{"formula": "CrAs2", "sg": "Cmc2_1", "case": "(010)-oriented surface, 5.7 Å thick", "xc": "rSCAN", "remark": "doubtful: it includes the strain energy of another functional's geometry", "E_surf [J m⁻²]": 0.2}
{"formula": "MgScCu2", "sg": "Fm-3m", "case": "(110) surface, 4.5 Å film", "xc": "r²SCAN", "E_surf [J m⁻²]": 1.3}
{"formula": "Fe", "sg": "Fm-3m", "case": "(001)-oriented surface, 10.2 Å thick", "xc": "PET-OMat-S (machine-learned potential)", "E_surf [J m⁻²]": 2.5, "measured": "Fe (Im-3m): mean surface energy 2.475 J/m² (extrapolated to 0 K, from the liquid's surface tension)"}
{"formula": "m-HfO2", "case": "(100)-oriented surface, 5.0 Å thick", "xc": "r2SCAN+SOC", "remark": "doubtful: it includes the strain energy of another functional's geometry", "E_surf [J m⁻²]": 1.8}
{"formula": "InGaAs2", "sg": "I-42d", "case": "(110) surface, 10.4 Å film", "xc": "HSE", "E_surf [J m⁻²]": 0.6}
{"formula": "Cs2HgSnTe4", "sg": "I-42m", "case": "(100)-oriented surface, 9.0 Å thick", "xc": "HISS", "remark": "doubtful: it includes the strain energy of another functional's geometry", "E_surf [J m⁻²]": 0.1}
{"formula": "Ir5Rh4", "sg": "I4/mmm", "case": "(001)-oriented surface, 3.8 Å thick", "xc": "vdW-DF", "remark": "doubtful: it includes the strain energy of another functional's geometry", "E_surf [J m⁻²]": 2.6}
{"formula": "body-centered cubic Au", "case": "(311)-oriented surface, 6.4 Å thick", "xc": "r²SCAN", "E_surf [J m⁻²]": 0.9, "measured": "Au (Fm-3m): mean surface energy 1.39 J/m² (at melting point)"}
{"formula": "MgHg2Te3", "sg": "Cc", "case": "(010)-oriented surface, 6.9 Å thick", "xc": "PBEsol+D3(BJ)", "remark": "doubtful: it includes the strain energy of another functional's geometry", "E_surf [J m⁻²]": 0.5}
{"formula": "RuIr2Si2", "sg": "P-3m1", "case": "(0001)-oriented surface, 10.2 Å thick", "xc": "MACE-MPA-0 (machine-learned potential)", "E_surf [J m⁻²]": 2.2}
{"formula": "Mg3PdZn", "sg": "C2/m", "case": "(001) surface, 11.3 Å film", "xc": "HSEsol", "remark": "doubtful: it includes the strain energy of another functional's geometry", "E_surf [J m⁻²]": 1.2}
{"formula": "VMo3", "sg": "Immm", "case": "(010) surface, 6.5 Å film", "xc": "r²SCAN", "E_surf [J m⁻²]": 3.2}
{"formula": "BaMg2PtAu", "sg": "I4mm", "case": "(100)-oriented surface, 4.4 Å thick", "xc": "vdW-DF3-opt1", "remark": "doubtful: it includes the strain energy of another functional's geometry", "E_surf [J m⁻²]": 0.9}
{"formula": "Co3CuAl2", "sg": "P3m1", "case": "(11-20)-oriented surface, 3.9 Å thick", "xc": "EAM (force field)", "E_surf [J m⁻²]": 1.8}
{"formula": "ordered Mg0.8Zn0.2Se", "sg": "I-4m2", "case": "(100)-oriented surface, 8.3 Å thick", "xc": "r²SCAN", "E_surf [J m⁻²]": 0.5}
{"formula": "La6RuSn2", "sg": "P-62m", "case": "(10-10)-oriented surface, 7.3 Å thick", "xc": "r²SCAN", "E_surf [J m⁻²]": 0.9}
{"formula": "Na2ZnSiSe4", "sg": "I-4", "case": "(100) surface, 10.0 Å film", "xc": "GGA-PBEsol", "E_surf [J m⁻²]": 0.3}
{"formula": "Ti2TaNbC3", "sg": "R3m", "case": "(11-20)-oriented surface, 7.7 Å thick", "xc": "BLYP", "remark": "doubtful: it includes the strain energy of another functional's geometry", "E_surf [J m⁻²]": 2.7}
{"formula": "PdNiAu2Sn6", "sg": "P2_1/c", "case": "(010)-oriented surface, 9.6 Å thick", "xc": "r²SCAN", "E_surf [J m⁻²]": 0.7}
{"formula": "AgGaOS", "sg": "P2_1/c", "case": "(001)-oriented surface, 8.7 Å thick", "xc": "r²SCAN", "remark": "doubtful: it includes the strain energy of another functional's geometry", "E_surf [J m⁻²]": 0.5}
{"formula": "Zr4BTe4", "sg": "C2/m", "case": "(010)-oriented surface, 3.7 Å thick", "xc": "HSEsol", "remark": "doubtful: it includes the strain energy of another functional's geometry", "E_surf [J m⁻²]": 1.1}
{"formula": "Ni2AgAl3", "sg": "P4/mmm", "case": "(110)-oriented surface, 8.1 Å thick", "xc": "LDA", "remark": "doubtful: it includes the strain energy of another functional's geometry", "E_surf [J m⁻²]": 1.8}
{"formula": "BaLaCuS3", "sg": "P2_1/m", "case": "(010)-oriented surface, 6.1 Å thick", "xc": "BEEF-vdW", "remark": "doubtful: it includes the strain energy of another functional's geometry", "E_surf [J m⁻²]": 0.8}
{"formula": "BaAg3Sb2", "sg": "C2/m", "case": "(100)-oriented surface, 7.9 Å thick", "xc": "HSE", "remark": "doubtful: it includes the strain energy of another functional's geometry", "E_surf [J m⁻²]": 0.6}
{"formula": "TaPt", "sg": "P4/mmm", "case": "(110)-oriented surface, 17.8 Å thick", "xc": "optB86b-vdW", "remark": "doubtful: it includes the strain energy of another functional's geometry", "E_surf [J m⁻²]": 2.9}
{"formula": "Au2Ga2Sb", "sg": "P6_3/mmc", "case": "(0001)-oriented surface, 12.8 Å thick", "xc": "GGA-PBEsol", "E_surf [J m⁻²]": 0.7}
{"formula": "BaMgS2", "sg": "Pnma", "case": "(100)-oriented surface, 3.6 Å thick", "xc": "HISS+SOC", "remark": "doubtful: it includes the strain energy of another functional's geometry", "E_surf [J m⁻²]": 0.6}
{"formula": "Ti5Sb3", "sg": "I4/mcm", "case": "(101)-oriented surface, 12.0 Å thick", "xc": "MS-B86bl", "remark": "doubtful: it includes the strain energy of another functional's geometry", "E_surf [J m⁻²]": 1.0}
{"formula": "Y3Pt2AgIn3", "sg": "P-62m", "case": "(10-10)-oriented surface, 13.3 Å thick", "xc": "WC", "remark": "doubtful: it includes the strain energy of another functional's geometry", "E_surf [J m⁻²]": 1.5}
{"formula": "InBi", "sg": "Pmmn", "case": "(010)-oriented surface, 11.3 Å thick", "xc": "r²SCAN", "remark": "doubtful: it includes the strain energy of another functional's geometry", "E_surf [J m⁻²]": 0.4}
{"formula": "Zr6ZnSb2", "sg": "P-62m", "case": "(10-10) surface, 13.2 Å film", "xc": "r2SCAN+SOC", "remark": "doubtful: it includes the strain energy of another functional's geometry", "E_surf [J m⁻²]": 1.7}
{"formula": "Pt2Cu3", "sg": "P4_2/m", "case": "(110)-oriented surface, 8.2 Å thick", "xc": "vdW-DF-C09", "remark": "doubtful: it includes the strain energy of another functional's geometry", "E_surf [J m⁻²]": 2.6}